Computed values

According to rev-vdW-DF2, a 2D sheet of Bi2GeTe4 (R3m) (1 layer thick) (remark: doubtful) has an EA of 4.4 eV.
According to rVV10, MoS2Se2W (P3m1) has a calculated largest gap near EF of 0.694 eV and a calculated electronic gap between occupied and empty levels of 0.694 eV. Measurements on MoS2Se2W (alloy, P63/mmc) find an optical gap of 1.74 eV (nanostructure, UV-Vis absorbance).
According to PET-OMat-S (machine-learned potential), GeSi (P-6m2) has a cell volume per atom of 22 A^3/atom.
According to TPSS, neutral oxygen at an interstitial site (O_i) in hcp Re (P63/mmc) (36-atom supercell, elemental reference states) (remark: doubtful: it includes the strain energy of another functional's geometry) has a formation enthalpy of 0.0 eV.
According to PBE+D3(BJ), Li substituting for Zn (site 2 of 3) in 6H-ZnS (P63mc) (1 in 18) (remark: doubtful) has a total magnetization of the cell of 0.191 Bohr magnetons and a maximum local spin moment of 0.040 Bohr magnetons.
At the PBEsol+D3(BJ) level, fluorine replacing oxygen (F_O) (site 1 of 2) in Mg2O4Si (P-3m1) (sublattice concentration 1/24) shows a total magnetization of the cell of 1 Bohr magnetons and a maximum local spin moment of 0.292 Bohr magnetons.
According to PBEsol, the indium gallium nitride InGa3N4 (Cm) has an E_form of -0.4 eV/atom.
According to PBE0@PBE, GeCSi10 (Cm) has a calculated Eg of 1.5 eV.
At the r2SCAN+rVV10 level, a neutral missing gold atom (v_Au) in thallium gold phosphide TlAuP2 (R3m) (28-atom supercell, elemental reference states) (remark: doubtful: it includes the strain energy of another functional's geometry) shows a formation enthalpy of -0.9 eV.
According to PET-MAD-S 1.6+D3(BJ) (machine-learned potential), MoSeTe (C2/m) (remark: without LO-TO splitting) has a highest Γ-point phonon frequency of 319 1/cm.
According to PBE, a (110)-oriented surface of cesium potassium telluride CsKTe3 (Cmc21) (20.8 Å thin film) has an EA of 3.7 eV.
At the r2SCAN+D3(BJ) level, a 2D sheet of AsO4P (Pnma) (2-layer slab) shows a calculated minimum direct energy gap of 4.729 eV.
At the LDA level, a (001) film of PdAu2 (about 12 Å thick, with Ag for the outermost Au) shows a workfunction of 4.8 eV.
According to MACE-MPA-0 (machine-learned potential), Ag2FeNi3O8 (R-3m) has a Hill shear modulus of 30.54 GPa, a modulus of elasticity (Hill average) of 85.20 GPa, a C11 of 189.8 GPa, a C12 of 114.7 GPa, a C13 of 102.0 GPa and a C33 of 199.1 GPa.
At the PBE level, a (0001) slab of Cu (thickness ~13 Å, Rh replacing the outermost Cu atoms) shows a density of states within about 0.2 eV of the Fermi energy of 0.959 states/eV per atom.
At the HSE06@PBE level, a (11-20)-oriented surface of lithium niobium bismuth oxide Li2NbBiO6 (R-3) (5.2 Å thin film) shows an EA of 5.3 eV.
According to r2SCAN, a (101)-oriented surface of Zr-Fe compound Zr2Fe (I4/mcm) (10.4 Å thin film) has a density of states within about 0.2 eV of the Fermi energy of 1.065 states/eV per atom.
At the HSE06@PBE level, a (010)-oriented surface of cadmium mercury zinc telluride Cd3HgZnTe5 (Cm) (6.8 Å thin film) shows a calculated Eg of 2.1 eV.
According to PBEsol, a (110)-oriented surface of Co-Cu compound CoCu2 (Fm-3m) (5.9 Å thin film) has a net spin moment of 0.7 μ_B/atom.
According to RPBE, MoP (P-6m2) (remark: doubtful: it includes the strain energy of another functional's geometry) has an E_form of -0.6 eV/atom.
According to HSE06@PBE, a 2D sheet of In2SeTe (Cm) (1 layer thick) (remark: doubtful) has an EA of 3.9 eV.
At the optB88-vdW level, the La-Co-Ni-Zn compound La2CoNi7Zn2 (P-6m2) (remark: doubtful: it includes the strain energy of another functional's geometry) shows an alloy formation enthalpy from the P-6m2 parent compounds LaNi4Zn and LaCo4Zn of 12.28 meV/atom.
According to PBE+D3(BJ), a neutral missing molybdenum atom (v_Mo) (site 1 of 2) in Mo3S6Se2W (P-6m2) (supercell size: 36 atoms) has a mean outward displacement of first-shell atoms from the defect site of 0.051 Å and a maximum atomic displacement in the host lattice of 0.081 Å.
According to PBE, the scandium indium nitride ScInN2 (R-3m) has a cell volume per atom of 12 A^3/atom.